According to Boltzmann equation in r2SCAN+U, with O's mass set to 4, CoP2O6 in C2/c (temperature: 300, mass of: O, mass: 4.0) (remark: without scattering by spins) has a directionally averaged κL at 300 K from the r2SCAN+U phonon BTE with one element's mass altered of 1.87 W/m-K, a lattice thermal conductivity along the most conductive direction at 300 K from the Boltzmann transport equation (r2SCAN+U, atomic mass of one element changed) of 2.07 W/m-K, a lattice thermal conductivity along the least conductive direction at 300 K (BTE, r2SCAN+U, atomic mass of one element modified) of 1.52 W/m-K, a r²SCAN+U Boltzmann-transport phonon thermal conductivity anisotropy factor (maximum/minimum) at 300 K with one element's atomic mass altered of 1.36, a r2SCAN+U BTE mean phonon thermal conductivity κph at 300 K with no isotope disorder and the mass of one element substituted of 1.87 W/m-K and a κL along a at 300 K (r2SCAN+U BTE, one element's mass changed) of 1.52 W/m-K.

At the r2SCAN+rVV10 level, AlSb2Te (113) in P4/mmm shows an E_surf of 0.32 J m-2.

In experiments on ScRu (Pm-3m), the formation enthalpy is -89 kJ/mol (give or take 0.023, by direct synthesis calorimetry). According to revTPSS, B2 ScRu in Pm-3m has a formation energy of -0.48 eV per atom.

According to HSE06+D3, ordered AgGa0.5Al0.5Te2 in I-4 has a calculated lowest direct bandgap of 1.81 eV, a density of 5.85 g cm⁻³ and a decomposition energy (negative if stable) of 1 meV atom⁻¹.

At the r2SCAN level, Fe8Ir in I4/mmm shows a site magnetic moment (max.) of 2.88 Bohr magnetons, a magnetization of 2.40 T, a Fermi-level spin polarization magnitude of 52 % and a magnetic energy difference ΔE = E_other − EFM (lowest-energy other order) of 261 meV per magnetic atom.

At the r2SCAN+rVV10 level, the (10-1) surface of LiBi4Nb3O14 in C2/c shows an E_surf of 0.90 J m-2.

At the r2SCAN+U level, Ba2YFe3O8 in P4/mmm shows a phonon mean free path at 50% cumulative lattice thermal conductivity at 300 K (BTE, r2SCAN+U) of 17.4 nm and a Γ_4ph/Γ_total of heat-carrying phonons at 300 K (r2SCAN+U, BTE) of 6.9 %.

At the r2SCAN+rVV10 level, B4C in Cm shows a magnetic moment per atom of 0.00 μB per atom.

According to r2SCAN, Sr2YNbO6 in P21/c has a modulus of elasticity in shear of 78 GPa and a Young's modulus of 198 GPa.

At the r2SCAN+rVV10 level, KCd2Bi2 in P4/nmm shows a modulus of elasticity in shear of 11 GPa and a Young's modulus of 31 GPa.

Experimentally, Mg3Al2N4 (hexagonal) has a density of 3.05 g/cm³. According to r2SCAN, Mg3Al2N4 in C2/c has a density of 3.13 g cm⁻³, a decomposition energy (negative if stable) of 97 meV atom⁻¹ and an energy of cohesion of 4.64 eV per atom.

According to r2SCAN, ordered In0.25Al0.75N in Cm (remark: without LO-TO splitting) has an ω_max(Γ) of 742 1/cm.

At the r2SCAN level, CaZnO2 in Pnma shows a m*_DOS,e of 0.37 m0, a hole DOS mass of 4.57 m0, a minimum energy separation to the next conduction band for states near the CBM of 1.17 eV, an effective electron mass mn* in the direction of lowest mass of 0.34 m0, a heaviest principal electron mass of 0.43 m0 and a splitting between the spin-up and spin-down conduction band minima of 0.00 eV.

At the r2SCAN level, sudovikovite (PtSe2) (wavelength: 633, thickness: 10) shows a fraction of incident solar radiation absorbed by a flat surface of 49 %, a visible light transmittance of a film 10 nm thick of 23 %, a hyperbolic window width ΔE of 0.00 eV and a polarised reflectance contrast ΔR at 633 nm of 16 points.

According to r2SCAN, Ti5Si2N3 in R-3m has a ρph(300 K) along the most conductive axis of 23.19 micro-ohm cm.

At the r2SCAN level, KAg3Cd2 in Cmcm shows a formation energy of -0.05 eV per atom.

At the r2SCAN level, LiBaP in P63/mmc shows a lattice contribution to the thermal conductivity at 300 K, maximized over direction (Boltzmann equation, r2SCAN functional) of 3.15 W/m-K.

According to HSE06, BeZnSi2P4 in I-4 has a calculated bandgap of 1.95 eV.

According to r2SCANh, Cu2MgSnTe4 in I-42m has a magnetic moment per atom of 0.00 μB per atom.

According to r2SCAN, LuFe4B (21-31) in P6/mmm has an E_surf of 2.49 J m-2.

At the r2SCAN level, OsGa3 in P42/mnm shows a V/N of 17.8 Å³ per atom.

At the r2SCAN level, ScPtGa in Pnma shows a formation energy of -1.15 eV per atom.

At the HSE06 level, Si2BP in P2221 shows a calculated bandgap of 0.54 eV.

According to Boltzmann equation in PET-MAD, on a structure that the potential relaxed and DFT didn't, AgHg2AlTe4 in I-42m (temperature: 300) has a direction-averaged lattice thermal conductivity at 300 K from the phonon BTE with a machine-learning interatomic potential of 0.849 W/m-K, an isotopically pure mean κL at 300 K (MLIP, BTE) of 0.85 W/m-K, a MLIP-BTE average phonon linewidth normalized by frequency at 300 K of 6.85 %, a coherence (tunnelling) conductivity normalised to total κL at 300 K (BTE, MLIP force constants) of 9.59 %, a 4ph share of the total scattering rate of heat-carrying phonons at 300 K (phonon BTE with an ML potential) of 38.7 % and a thermal-conductivity-weighted median phonon mean free path at 300 K from the BTE with a machine-learning interatomic potential of 104.6 nm.